DFT results

With DFT-LDA, we obtain for CaPb3 [Pm-3m] a volume of 27.5 Å^3/atom. Experiment gives it a volume of 29.25 Å³/atom (diffraction).

With MACE-MPA-0 (machine-learned potential), we obtain for O3RhSr [P63/mmc, #194] a min. optical phonon freq. at Γ (imag. as negative) of -117.5 cm-1.

With HSEsol+SOC, we obtain for PbGeSi [P-3m1] (+2.4% biaxial strain in the (0001) plane) a mean density of states in a window of roughly ±0.2 eV centred on EF of 0.395 states/eV per atom.

Calculations on Al5CoGd [P4/mmm, #123] with PET-OMat-S (machine-learned potential) (remark: without LO-TO splitting) yield a highest-frequency Γ mode without LO–TO splitting of 375 cm-1.

Calculations on Co6TaW [I4mm, #107] with r2SCAN meta-GGA yield a R at 589 nm of 63.13 %, a refractive index at 589 nm of 5.036, an extinction coefficient at 589 nm of 4.266, a refractive index at 193 nm of 1.091 and an extinction coefficient at 193 nm of 2.495.

Calculations on Co4MnSi2Ti [P4/nmm, #129] with PBEsol+DMFT yield a highest long-lived on-site d-electron moment in the paramagnetic (PM) phase of 3.277 μB and a maximum equal-time d-shell moment of 3.481 μB.

With HSE06 hybrid DFT, we obtain for magnesium orthosilicate [P-3m1, #164] a calculated lowest direct band-gap energy E_dir of 6.673 eV and a median energy of optical excitations of 14.55 eV. In experiments on Mg2SiO4 (Pnma), the optical gap is 8.4 eV (optical absorption and reflectivity).

With PET-OMAD-S (machine-learned potential), we obtain for IrO8Ti2W [Cmm2, #35] a volume of 10.7 Å^3/atom.

With r2SCAN meta-GGA, we obtain for Co5Ta2W [Pmmm, #47] a maximum first-shell bond length around cobalt of 2.726 Å.

Calculations on yttrium borate [R-3c, #167] with DFT (PBEsol) yield a refractive index at 193 nm of 2.736, an extinction coefficient at 193 nm of 0.355, a n_avg (long-wavelength limit, mean over directions) of 1.855 and a birefringence (ne − no) of -0.092.

With PET-OMat-S (machine-learned potential), we obtain for IrSn8 [P-62m, #189] a volume of 26.6 Å^3/atom.

Calculations on CrRuSb2 [Pmc21, #26] (uudd state) with OFR2 yield a calculated band gap of 0.00 eV.

With MACE-MPA-0 (machine-learned potential), we obtain for BiInPb [Pnma, #62] a volume of 31.1 Å^3/atom.

With DFT (PBEsol), we obtain for PbSeSnTe [Pmm2, #25] (+2.4% biaxial strain parallel to (001), zero out-of-plane strain) an elastic strain energy of 10.97 meV atom⁻¹ and an average in-plane stress (tensile positive) of 2.379 GPa.

With DFT (PBEsol), we obtain for ordered Sr0.5Ca0.5O2 [C2, #5] a conduction-band effective mass of 1.16 m₀.

With rev-vdW-DF2, we obtain for MnTe4Ti [C2/m, #12] (-1.6% equibiaxial strain in (100)) a mean density of states in a window of roughly ±0.2 eV centred on EF of 0.628 states/eV per atom, a spin polarization near EF of -9.50 %, a max. atomic spin moment ms of 2.772 μB, an elastic strain energy of 2.092 meV atom⁻¹ and an average in-plane stress (tensile positive) of -0.916 GPa.

With SOGGA11, we obtain for ThBi [Pm-3m] a C44 of 39.56 GPa, a polycrystalline Poisson's ratio ν (Hill average) of 0.362, a speed of sound (longitudinal, polycrystalline) of 2.993 km/s, a polycrystalline transverse sound velocity of 1.391 km/s and a θD^el of 152.4 K.

With r2SCAN meta-GGA, we obtain for CoGe2Hf [P4/nmm, #129] a heat of formation of -0.44 eV atom⁻¹.

Calculations on FIO2 [Cc, #9] with HSE06+D3 (remark: doubtful: two programs disagree under rev-vdW-DF2) yield a calculated band gap of 4.45 eV.

With MS0, we obtain for neptunium trichloride [P63/m, #176] (under uniaxial strain of +1.5% in the [0001] direction) (remark: doubtful: the run may have ended in a false, metastable or unconverged electronic or spin state) a calculated band gap of 0.00 eV.

Calculations on TiIr [Pmma] with MACE-MPA-0 (machine-learned potential) yield a heat of formation of -0.84 eV atom⁻¹.

With DFT (PBEsol), we obtain for cubic potassium niobate (+1% strain along [001], no Poisson relaxation) a median energy of optical excitations of 4.996 eV, an elastic strain energy of 1.457 meV atom⁻¹ and an applied uniaxial stress (σ > 0 for tension) of 3.942 GPa.

With HISS, we obtain for AlSi2Y [P-3m1, #164] a volume of 19.4 Å^3/atom.

Calculations on C2H8FN4O4P [Cc, #9] (under uniaxial strain of -0.5% in the [001] direction) with r²SCAN+D3(BJ) yield a calculated lowest direct band-gap energy E_dir of 5.582 eV.

Calculations on RuTa3 [Pm-3n, #223] with PET-OMat-S (machine-learned potential) yield a speed of sound (longitudinal, polycrystalline) of 4.589 km/s, a polycrystalline transverse sound velocity of 2.332 km/s and a θD^el of 301.3 K.

With PET-OMat-S (machine-learned potential), we obtain for Bi2Ru [Fm-3m, #225] a θD^el of 169.5 K.

Calculations on AgAl5Cu2Ni2 [C2/m, #12] (+2.4% biaxial strain parallel to (010), zero out-of-plane strain) with SevenNet-0 (machine-learned potential) yield an elastic strain energy of 11.03 meV atom⁻¹ and an average in-plane stress (tensile positive) of 4.826 GPa.

Calculations on AuGaSTe [R3m] with r²SCAN+D3(BJ) yield a volume of 24.3 Å^3/atom.

With DFT (PBEsol), we obtain for Ga3Mn2Ni [P4/mmm, #123] a heat of formation of -0.24 eV atom⁻¹.

With r2SCAN meta-GGA, we obtain for SeSiY2 [R-3m, #166] a volume of 24.9 Å^3/atom.

With MACE-MPA-0 (machine-learned potential), we obtain for AlCo4SnZr4 [C2/m, #12] a volume of 16.7 Å^3/atom.

Calculations on BaPbTiNbO6 [I4/mmm] (at 3 GPa) with r2SCAN meta-GGA yield a calculated band gap of 0.00 eV.